Computed values

At the GGA-PBEsol level, a (11-20)-oriented Cr2Ti2CN3 surface (space group R-3m) (thickness t = 4.4 Å) shows a magnetic moment per atom of 0.18 μB/atom.
According to r²SCAN, the (10-10) surface of CeBr3 (space group P63/m) (13.8 Å film) has an electron affinity of 5.21 eV.
According to r²SCAN, neutral Li_i in Zn2Cd2Se3Te (space group Pm) (supercell of 32 atoms) has a largest displacement of a host atom of 0.144 Å.
At the GGA-PBEsol level, a (100)-oriented BiAgCs2Cl6 surface (space group I4/m) (thickness t = 15.1 Å) shows a VBM depth below vacuum of 5.77 eV. Measurements on BiAgCs2Cl6 (Fm-3m) find an ionisation energy of 6 eV (film, UPS).
At the GGA-PBEsol level, Ir_Co (site 2 of 3) in Co4MoNb (space group P-6m2) (substituted fraction x = 1/24) shows a spin polarization P close to the Fermi level of -2.76 %, a total spin moment ms of the cell of 4.203 Bohr magnetons and a maximum site-projected spin moment of 0.380 Bohr magnetons.
According to HSE, In_Ti in geikielite (TiMgO3) (space group R-3) (substituted fraction x = 1/8) has a calculated maximum gap around the Fermi energy of 4.566 eV, a calculated energy gap between occupied and unoccupied states of 0.000 eV, a total spin moment ms of the cell of 1 Bohr magnetons and a maximum site-projected spin moment of 0.207 Bohr magnetons. As measured, undoped TiMgO3 (geikielite, R-3) has a band gap of 3.7 eV.
At the r²SCAN+D3(BJ) level, a 2D sheet of SnZrSSe3 (space group Pm) (2-layer-thick film) shows a calculated minimum direct band gap of 1.268 eV.
At the r²SCAN level, Pb11SnAg2Ni6 (space group Pm) shows a volume per atom of 22.4 Å³/atom.
According to optB88-vdW, NiRhIrHf (space group Pmmm) has an electronic DOS in a window of about ±0.4 eV centered on the Fermi energy of 0.877 states/eV per atom.
At the r²SCAN level, Zr5Sc3Si (space group Fmm2) shows a ρ of 5.204 g/cc, a nearest-neighbor distance averaged over all atoms of 3.028 Å, a lattice parameter a of 4.203 Å, a lattice constant b of 13.64 Å, a unit cell dimension c of 13.78 Å and a mean nearest-neighbour (NN) distance of scandium for a coordination number of 12 of 3.173 Å.
According to HSE, Cu3Ni2Mg (space group R-3m) has a calculated energy gap of 0.00 eV.
According to HSE, Sn2Ru (space group I4/mcm) has an electronic DOS in a window of about ±0.4 eV centered on the Fermi energy of 0.460 states/eV per atom.
At the r²SCAN level, HfScLu3N4 (space group Cm) shows a volume per atom of 14.1 Å³/atom.
According to MACE-MPA-0 (machine-learned potential), neutral Se_Sn (next to 4 S and 2 Se) in a sheet of Sn3S2Se4 (supercell size: 27 atoms, reference: pure elements) has a formation energy of 2.02 eV.
According to r²SCAN, a (100)-oriented NiMg4O5 surface (space group C2/m) (thickness t = 8.6 Å) (remark: doubtful) has an E_vac − EF of 4.18 eV.
At the HISS level, the (10-10) surface of MgPb2S3 (space group P-3m1) (13.8 Å film) shows a calculated energy gap of 1.75 eV.